Cd2Sn2HgTe5 (space group Cm) / PET-OMAD-S (machine-learned potential) (remark: without LO-TO splitting) / top optical phonon 120 cm-1
BaFePtP2 (space group F222), -4.5% strain along [110], no Poisson relaxation / CHGNet 0.3.0 (machine-learned potential) / energy relative to the unstrained cell 11.21 meV/atom / uniaxial stress, positive in tension -4.371 GPa
ScP (space group P63/mmc), starting prototype: wurtzite / AM05 / energy of formation -1.2 eV/atom; vs experimental value: ScP (Fm-3m): formation enthalpy -343 kJ/mol (298 K, Knudsen effusion at 1767-2209 K)
PbNbF6 (space group Fm-3m) / r2SCAN meta-GGA (remark: doubtful: the average over energy may be far from the value at the Fermi level itself, and can even change the other way) / density of states within about 0.2 eV of the Fermi level 1.897 states/eV per atom